Li<sub>2</sub>LaBiSe<sub>4</sub> (lithium lanthanum bismuth selenide) in #10, neutral La vacancy, supercell of 32 atoms
functional: HSE
remark: doubtful: the moment doesn't fit the electron count, so bands are partly filled on this k-mesh
computed widest gap near the Fermi level: 1.658 eV
computed gap between filled and empty levels: 0.000 eV
net spin moment of the cell: 2.499 μB
largest spin moment on one atom: 0.227 μB

YSc<sub>4</sub>In<sub>3</sub>N<sub>8</sub> (yttrium scandium indium nitride) in #6, substitutional C on the N site (site 5 of 8), 1 of 16 replaced
functional: HSE
computed widest gap near the Fermi level: 1.754 eV
computed gap between filled and empty levels: 0.000 eV

RbAuSe (rubidium gold selenide) in #63
functional: HSEsol
computed widest gap near the Fermi level: 2.552 eV
computed gap between filled and empty levels: 2.552 eV

MgLa<sub>3</sub>AlS<sub>7</sub> (magnesium lanthanum aluminum sulfide) in #173, substitutional Br on the S site (site 3 of 3), 1 of 14 replaced
functional: DFT-LDA
computed widest gap near the Fermi level: 2.174 eV
computed gap between filled and empty levels: 0.000 eV

CdZn<sub>7</sub>S<sub>6</sub>Se<sub>2</sub> in #156, neutral Cd on the Zn site (site 6 of 7), supercell of 48 atoms
functional: GGA-PBEsol
computed widest gap near the Fermi level: 1.219 eV
computed gap between filled and empty levels: 1.219 eV

BaMg<sub>2</sub>O<sub>3</sub> (barium magnesium oxide) in #71
functional: GGA-PBEsol
computed widest gap near the Fermi level: 3.130 eV
computed gap between filled and empty levels: 3.130 eV

Pb2TiSnO6 in R3
functional: GGA-PBEsol
computed widest gap near the Fermi level: 2.333 eV
computed gap between filled and empty levels: 2.333 eV

H<sub>3</sub>Sn<sub>2</sub>PCO<sub>3</sub>Cl<sub>2</sub> in #2, substitutional Ge on the P site, 1 of 4 replaced
functional: optB88-vdW
computed widest gap near the Fermi level: 2.848 eV
computed gap between filled and empty levels: 0.271 eV

Sb<sub>4</sub>SSe<sub>3</sub>Te<sub>2</sub> in #8, neutral Sb vacancy (site 3 of 4), supercell of 30 atoms
functional: HSE06+D3(BJ)
computed widest gap near the Fermi level: 0.417 eV
computed gap between filled and empty levels: 0.000 eV

Zn8S3Se3Te2 in P3m1, neutral Se-on-Te antisite (site 1 of 2), 48-atom cell
functional: GGA-PBEsol
computed widest gap near the Fermi level: 0.254 eV
computed gap between filled and empty levels: 0.254 eV

stannite CCdTS
functional: HSE
remark: doubtful
computed widest gap near the Fermi level: 1.110 eV
experiment: band gap = 1.37 eV

Mg<sub>2</sub>CdZnSe<sub>4</sub> (magnesium cadmium zinc selenide) in #8
functional: HISS
computed widest gap near the Fermi level: 3.010 eV
computed gap between filled and empty levels: 3.010 eV

Ge8S3Se4Te in Pm, neutral Ge vacancy (site 4 of 8), 32-atom cell
functional: LAK
computed widest gap near the Fermi level: 0.671 eV
computed gap between filled and empty levels: 0.461 eV

NaBaBO3 in C2/m
functional: DSH
computed widest gap near the Fermi level: 7.631 eV
computed gap between filled and empty levels: 7.631 eV

InGa<sub>5</sub>P<sub>5</sub>As in #8, neutral As interstitial, supercell of 36 atoms
functional: r²SCAN
computed widest gap near the Fermi level: 0.519 eV
computed gap between filled and empty levels: 0.000 eV

CaCuF<sub>5</sub> (calcium copper fluoride) in #15
functional: HSE
remark: not the ground state
computed widest gap near the Fermi level: 4.689 eV
computed gap between filled and empty levels: 2.563 eV
largest spin moment on one atom: 1.344 μB

CsGaSe2 in C2/c, In substituting for Ga, 1 in 8
functional: WC
computed widest gap near the Fermi level: 2.370 eV
computed gap between filled and empty levels: 2.370 eV

SiO<sub>2</sub> (silicon dioxide) in #122, substitutional Sb on the Si site, 1 of 16 replaced
functional: HSE
computed widest gap near the Fermi level: 3.322 eV
computed gap between filled and empty levels: 1.659 eV
net spin moment of the cell: 1 μB
largest spin moment on one atom: 0.162 μB
experiment: undoped SiO2 (quartz, P3121): band gap = 9.0 eV (approximate)

H<sub>2</sub>Ti<sub>6</sub>O<sub>13</sub> in #12, neutral O vacancy (site 4 of 7), supercell of 42 atoms
functional: SOGGA11-X
remark: doubtful
computed widest gap near the Fermi level: 3.397 eV

pyrite-type zinc peroxide, substitutional Mg on the Zn site, 25% Mg substitution
functional: DD-RSH-CAM
computed widest gap near the Fermi level: 7.007 eV
computed gap between filled and empty levels: 7.007 eV
experiment: ZnO2 (Pa-3): band gap = 4.6 eV (nanostructure, optical absorption)

macedonite (PTO), substitutional C on the O site (1-fold site), 1 of 18 replaced
functional: r2SCAN+rVV10
computed widest gap near the Fermi level: 0.788 eV
computed gap between filled and empty levels: 0.788 eV

CaFAt, substitutional Sb on the Ca site in a sheet, 1 of 8 replaced
functional: HSE
computed widest gap near the Fermi level: 1.248 eV
computed gap between filled and empty levels: 1.248 eV
net spin moment of the cell: 1 μB
largest spin moment on one atom: 0.564 μB

InGa5P6 in P2, neutral Ga vacancy (site 3 of 3), 24-atom cell
functional: HSE
computed widest gap near the Fermi level: 1.700 eV
computed gap between filled and empty levels: 0.000 eV

Rb<sub>2</sub>AsP<sub>2</sub> in #69, neutral P on the As site, supercell of 50 atoms
functional: B1WC
computed widest gap near the Fermi level: 1.459 eV
computed gap between filled and empty levels: 1.459 eV

bixbyite In2O3 in Ia-3, Ta substituting for In (site 1 of 2), 1 in 16
functional: BEEF-vdW
computed widest gap near the Fermi level: 1.248 eV
computed gap between filled and empty levels: 0.000 eV
experiment: In2O3 (Ia-3): optical gap = 3.75 eV (direct, undoped)

cuprite copper(I) oxide, substitutional Ge on the Cu site, 6.25% Ge substitution
functional: GGA-PBEsol
remark: doubtful
computed widest gap near the Fermi level: 0.273 eV
experiment: undoped Cu2O (Pn-3m): band gap = 2.1 eV (direct)

InAl<sub>3</sub>P<sub>3</sub>As in #25, neutral As interstitial, supercell of 32 atoms
functional: HSE
computed widest gap near the Fermi level: 0.763 eV
computed gap between filled and empty levels: 0.000 eV

magnesium metasilicate post-perovskite in #63, substitutional Bi on the Si site, 16.7% Bi substitution
functional: r²SCAN
remark: doubtful: a missing or small moment may come from starting with too little spin, or none
computed widest gap near the Fermi level: 2.509 eV
computed gap between filled and empty levels: 0.000 eV
experiment: undoped MgSiO3 (enstatite, Pbca): band gap = 8.8 eV (300 K, normal-incidence specular reflectance)

sanmartinite (zinc tungstate), substitutional Ru on the Zn site, 1 of 4 replaced
functional: r2SCAN+rVV10
computed widest gap near the Fermi level: 2.068 eV
computed gap between filled and empty levels: 0.804 eV

Fr<sub>3</sub>FeF<sub>6</sub> (francium iron fluoride) in #225, substitutional Mn on the Fe site, 1 of 4 replaced
functional: HSE
remark: doubtful
computed widest gap near the Fermi level: 2.502 eV
computed gap between filled and empty levels: 2.502 eV

CaLaCuTe<sub>3</sub> (calcium lanthanum copper telluride) in #63, substitutional Hg on the Cu site, 1 of 6 replaced
functional: DFT-LDA
computed widest gap near the Fermi level: 0.733 eV
computed gap between filled and empty levels: 0.000 eV

SnBr<sub>2</sub> (stannous bromide) in #176
functional: DD-RSH-CAM
computed widest gap near the Fermi level: 3.817 eV
computed gap between filled and empty levels: 3.817 eV
experiment: SnBr2 (Pnma): band gap = 3.4 eV